According to PBE0@PBE, monoclinic SrSO3 (strontium sulfite) (P2_1/m, #11) has a computed bandgap energy of 6.7 eV.

According to PBE+D3(BJ), a two-dimensional crystal of NiBr2 (nickel bromide) (double layer, interlayer rotation 180°, Br over a subsurface Br site) has a maximum spin magnetic moment on a single atom of 1.369 Bohr magnetons and an interlayer binding energy of the bilayer of 0.243 J/m^2.

When Cs2SnCl6 (Fm-3m) is measured, the volume is 30.78 Å³/atom (diffraction). According to PBEsol, vacancy-ordered double perovskite Cs2SnCl6 (Fm-3m) has a volume per atom of 31 Å3/atom.

At the PBE+D3(BJ) level, a two-dimensional crystal of ZrS2 (zirconium disulfide) (bilayer, one layer rotated by 180°, S directly above S) shows an electron affinity (EA) of 5.4 eV.

According to LDA, rhombohedral PdCl2 (palladium(II) chloride) (R-3m, #166) (remark: doubtful) has a DOS near EF (about ±0.4 eV) of 1.395 states/eV per atom.

At the PBE+D3 level, a two-dimensional crystal of IPZn2 (bilayer, one layer rotated by 180°, I directly above P) (remark: doubtful) shows an electron affinity (EA) of 3.7 eV.

According to SevenNet-0 (machine-learned potential), monoclinic Al2GaInO6 (Cm, #8) ((1+1) SL) has a Hill shear modulus of 64.32 GPa, an E_VRH of 168.9 GPa, a highest Γ-point phonon frequency of the simulation cell of 751.7 cm⁻¹, a Poisson's ratio νH in the Hill approximation of 0.313, an isotropic aggregate VP of 6.902 km/s and a transverse sound velocity vt of the polycrystalline aggregate of 3.598 km/s.

At the MACE-MPA-0 (machine-learned potential) level, monoclinic AsNb4P3 (Cm, #8) shows a bulk modulus B of 203 GPa.